| crystal | space group | system | functional | calculated bandgap energy [eV] | observed |
|---|---|---|---|---|---|
| TlInMo2O8 | P-3m1, No. 164 | - | HSE | 5.74 | - |
| ordered Hg0.5Zn0.5Se | Cm, No. 8 | P = 1 GPa | WC | 0.00 | - |
| SiGe | Pmm2 | - | HISS | 1.34 | Si0.5Ge0.5 (alloy, amorphous): optical gap = 1.43 eV (film, hydrogenated a-Si,Ge:H, about 50 at.% Ge, magnetron sputtered, Tauc plot) |
| KInSe2 | P-3m1, No. 164 | fixed KScSe2 cell | optB88-vdW | 1.16 | KInSe2 (C2/c): band gap = 2.71 eV (film, UV/visible spectroscopy) |
| MgCd4Se2Te3 | R3m | - | AM05 | 0.41 | - |
| La6MoO12 | R-3, No. 148 | P = 6 GPa | HSE | 3.67 | - |
| Sc2SiS | R-3m, No. 166 | - | GGA-PBEsol | 0.00 | - |
| NaHS | P21/m | - | GGA-PBEsol | 3.11 | - |
| Sn4SiGe5 | Imm2 | - | r²SCAN | 0.00 | - |
| Rb2PdF3Cl | Amm2, No. 38 | - | HISS | 4.80 | - |
| tetragonal WO3 | P4/ncc, No. 130 | [110] axis strained uniaxially by +1.5% | DSH | 2.68 | unstrained WO3 (P21/c): band gap = 2.8 eV (approximate) |
| Mg3Sc3Au2 | P-62m, No. 189 | - | HSE | 0.00 | - |